First-principles data

formula & symmetry & system & observed & method & remark & result \\
\hline
delta-WN & - & (0001) plane strained biaxially by +1% & unstrained WN (P-6m2): volume = 10.23 Å³/atom (diffraction) & DFT-PBE & - & cell volume per atom 10.5 A^3/atom \\
TiHf5C2N4 & P-3m1, #164 & - & - & MACE-MPA-0 (machine-learned potential) & - & formation energy per atom -1.53 eV per atom \\
TiAl2SrO6 & P4/mmm, #123 & cell parameters taken from SrAl2ZrO6 & - & DFT-r2SCAN & - & average electron effective mass 1.00 m_e \\
B6P & R-3m, #166 & - & - & DFT-PBEsol & - & low-frequency dielectric constant 7.9 \\
PtCo3CuAl3 & P4mm & - & - & DFT-PBE & - & cell volume per atom 12.2 A^3/atom \\
Ta5Nb5N12 & P321 & - & - & DFT-PBEsol & - & formation energy per atom -1.30 eV per atom \\
2H-GaAs & - & - & - & DFT-PBEsol & - & minimum optical phonon frequency ω_min at the Γ point (imaginary modes negative) 55.90 1/cm \\
PtCo3Fe2 & Cmmm, #65 & (100) plane strained biaxially by +1.6% & - & DFT-PBEsol & - & net spin moment 1.82 μB per atom \\
Ga2AlIn3P6 & P31m, #157 & - & - & GW (G₀W₀@PBE) & - & theoretical band gap Eg 1.74 eV \\
ZnSnPAs & P3m1 & - & - & DFT (LDA) & - & K0 66 GPa \\
BiAlAg6 & Pmm2, #25 & - & - & DFT-PBE & - & formation energy per atom 0.01 eV per atom \\
ordered W0.25Mo0.75S2 & Imm2, #44 & (010) plane strained biaxially by -0.5% & - & PBE+D3(BJ) & - & cell volume per atom 17.2 A^3/atom \\
Ba6LiNaN2 & P-6m2, #187 & (0001) plane strained biaxially by +2% & - & RPBE & - & cell volume per atom 43.1 A^3/atom \\
Al2ScGaO6 & R3, #146 & (0001) plane strained biaxially by -1% & - & DFT-PBEsol & - & ε⊥ (normal to the (0001) plane) 0.722 % \\
quartz-type GaPO4 & - & shear strain of +3% between the [1-100] and [0001] directions & - & MACE-MPA-0+D3(BJ) (machine-learned potential) & - & energy relative to the unstrained structure 1.400 meV/atom; tangential stress 1.156 GPa \\
rock-salt InN & Fm-3m, #225 & (001) plane strained biaxially by -0.75% & - & RPBE & - & mean density of states in a window of roughly ±0.2 eV centred on EF 0.016 states/eV per atom; energy relative to the unstrained structure 1.227 meV/atom; mean in-plane normal stress in the tension-positive convention -1.895 GPa \\
CsO & Fm-3m, #225 & under 1 GPa pressure & CsO (Immm) at ambient pressure: density = 4.74 g/cm³ (powder, X-ray density) & DFT-PBE & - & density 4.851 g/cm3; mean nearest-neighbour distance 2.943 Å; minimum nearest-neighbour distance for Cs 2.943 Å \\
beta-AlNi & - & (001) plane strained biaxially by +0.5% & unstrained AlNi (B2, Pm-3m): density = 5.9 g/cm³ (approximate) & DFT-PBE & - & density 5.862 g/cm3; mean nearest-neighbour distance 2.507 Å; d_min(Al–first shell) 2.507 Å; distance from aluminum to the furthest atom in its first coordination sphere 2.507 Å; ε⊥ (normal to the (001) plane) -0.756 % \\
NbZr3C4 & R-3m, #166 & (0001) plane strained biaxially by +2% & - & DFT-PBEsol & - & unit cell dimension a 3.325 Å; cell parameter along the c axis 31.59 Å; density 6.828 g/cm3; mean nearest-neighbour distance 2.316 Å; d_min(Nb–first shell) 2.279 Å; distance from niobium to the furthest atom in its first coordination sphere 2.279 Å \\
ZrSSe & - & free-standing 2D crystal & - & DFT-PBEsol & - & theoretical band gap Eg 0.57 eV \\
WMo3Se3S3Te2 & Pm & +3% biaxial strain in the (001) plane & - & PBE+D3(BJ) & - & unit cell dimension a 5.820 Å; length of lattice vector b 3.381 Å; cell parameter along the c axis 12.76 Å; density 7.012 g/cm3; mean nearest-neighbour distance 2.504 Å; d_min(Mo–first shell) 2.423 Å \\
TeSe3 & P4/mmm, #123 & +0.8% [001] uniaxial strain & - & DFT-r2SCAN & - & mean density of states in a window of roughly ±0.2 eV centred on EF 0.510 states/eV per atom; average band velocity magnitude at EF 12.43 10⁵ m/s; uniaxial stress (+ tensile, − compressive) 0.665 GPa \\
Sn5ZnSe6 & Cmm2, #35 & - & - & DFT (LDA) & - & density 6.286 g/cm3; mean nearest-neighbour distance 2.743 Å; unit cell dimension a 7.261 Å; length of lattice vector b 21.20 Å; cell parameter along the c axis 3.888 Å; average distance from the Zn site to its 4 nearest neighbors 2.503 Å \\
Ti2N2O & Cmc21, #36 & - & - & DFT-PBEsol & - & K0 103 GPa \\
SnGeTe2 & Pmn21 & - & - & optB88-vdW & - & theoretical minimum direct band gap 0.391 eV \\
Zr2TiPb3O9 & Cmmm, #65 & under 12 GPa pressure & - & DFT-PBEsol & doubtful & reciprocal of the direction-averaged inverse hole effective mass 0.432 m_e \\
Si2GeN4 & P1, #1 & - & - & DFT-PBEsol & - & theoretical minimum direct band gap 3.723 eV \\
TaTiRu2 & P4/mmm & +3% biaxial strain in the (100) plane & - & MACE-MPA-0 (machine-learned potential) & - & cell volume per atom 15.7 A^3/atom \\
InCdS2Br & C2/m, #12 & - & - & DFT-r2SCAN & - & formation energy per atom -0.86 eV per atom \\
Cu7InO4 & C2/m, #12 & - & - & MACE-MPA-0 (machine-learned potential) & - & cell volume per atom 14.4 A^3/atom \\
wurtzite SiGe & P63mc & -2.4% biaxial strain in the (0001) plane & - & PET-OMat-S (machine-learned potential) & - & energy relative to the unstrained structure 15.01 meV/atom; mean in-plane normal stress in the tension-positive convention -4.762 GPa \\
D019 Al3Y & - & (0001) plane strained biaxially by -3.6% & - & PET-OMAD-S (machine-learned potential) & - & energy relative to the unstrained structure 18.69 meV/atom; mean in-plane normal stress in the tension-positive convention -4.499 GPa \\